Simulation summary

GaHf2Ni2 (space group #127); DFT-r2SCAN; heat of formation -0.57 eV per atom
cubic MgO2, Co_{Mg}, 1 out of 16; HSEsol; calculated largest E_g near the Fermi energy 4.723 eV; calculated E_LUMO − E_HOMO 4.723 eV; total magnetization of the cell 3 μB; highest spin magnetic moment among all atomic sites 2.663 μB [experiment: MgO2 (Pa-3): optical gap = 4.41 eV (nanostructure, UV-Vis absorption)]
ordered Zr0.75Ti0.25As(11-20) surface (space group #156), t_film = 3.7 Å; DFT (LDA); calculated bandgap energy 0.00 eV
Ni3RuSi4 (space group #146), Bi_{Si} (next to 6 Ni, 1 Ru and 6 Si), 1 out of 16; DFT-HSE06; substitutional energy 3.48 eV
six-layer hexagonal BaO3Ru, Cl_{O} (site 1 of 2), 1 out of 18; DFT-r2SCAN; average DOS within approximately ±0.4 eV of the Fermi level 0.672 states/eV per atom
BiSe3Sn(010) surface (space group #11), t_film = 8.1 Å; DFT-PBEsol; calculated lowest direct bandgap 0.720 eV
chalcopyrite CuGaS2, Sb_{Cu}, 1 out of 8; DFT-PBEsol; substitutional energy 3.04 eV
Al3Ca4Si (space group #25), Ga_{Si}, 1 out of 4; DFT-HSE06; average DOS within approximately ±0.4 eV of the Fermi level 0.431 states/eV per atom
B2BaO7Sb2 (space group #155); DFT-r2SCAN; lattice parameter a 5.101 angstrom; cell parameter along the c axis 22.04 angstrom
GaGeNb4(101) surface (space group #124), t_film = 6.0 Å; optB88-vdW; average DOS within approximately ±0.2 eV of the Fermi level 0.860 states/eV per atom
As4Cd4Ge3P4Si (space group #1); DFT-PBEsol; electron effective mass m* 0.05 m₀
AgCu6 (space group Immm), (110) surface, 4.2 Å film; DFT-r2SCAN; mean nearest-neighbour distance 2.492 angstrom; film thickness measured between the outermost atomic centers 2.411 angstrom; smallest interatomic separation 2.458 angstrom
AlPt, (110)-oriented film, thickness ≈ 9 Å, Si substituted for the outermost Al; DFT-PBEsol; electron work function 4.98 eV
CsCl-type FeSi(110) surface, t_film = 13.5 Å; r2SCAN+rVV10; electron work function 5.04 eV
Ti6O2N (space group P42/mnm); DFT-PBEsol (remark: doubtful: the cell is unstable against strain in DFT); c11 144.8 GPa; c12 357.5 GPa; c13 113.2 GPa; c33 404.2 GPa; c44 151.8 GPa
CaI4Li2(110) surface (space group #12), t_film = 17.3 Å; HSE12s; conduction band minimum below the vacuum level 2.25 eV
LaO12Sc4Y3 (space group #6), Al_{Sc} (site 2 of 2), 1 out of 8; DFT-r2SCAN; calculated largest E_g near the Fermi energy 4.854 eV; calculated E_LUMO − E_HOMO 4.854 eV
FeGa2Ni (space group #123), Ru_{Fe}, 1 out of 8; r2SCAN+rVV10; average DOS within approximately ±0.4 eV of the Fermi level 0.480 states/eV per atom; spin polarization ratio near the Fermi energy -26.15 %; total magnetization of the cell 14.95 μB; highest spin magnetic moment among all atomic sites 2.572 μB
ordered GaAs0.8Sb0.2 (space group #119), neutral Sb_{Ga} (site 2 of 3), 30-atom host supercell, chemical potentials taken from the elemental phases; DFT-HSE06 (remark: doubtful: it includes the strain energy of another functional's geometry); formation enthalpy 2.92 eV
S4Zr5 (space group #87); SOGGA11; calculated bandgap energy 0.00 eV
Fe6Si6Y (space group #191), Ge_{Si} (site 2 of 3), 1 out of 18; BEEF-vdW; average DOS within approximately ±0.4 eV of the Fermi level 0.850 states/eV per atom; spin polarization ratio near the Fermi energy -35.90 %; total magnetization of the cell 23.94 μB; highest spin magnetic moment among all atomic sites 1.493 μB
TiW2 (space group #139), neutral O_{i}, 27 atoms/cell; DFT-PBEsol; average DOS within approximately ±0.4 eV of the Fermi level 0.752 states/eV per atom
SrO4Cl2, neutral O vacancy in a sheet, 28-atom cell; WC (remark: doubtful); conduction band minimum below the vacuum level 2.46 eV
SrCaSe2S2 (space group Pnc2); SevenNet-l3i5 (machine-learned potential); heat of formation -1.33 eV per atom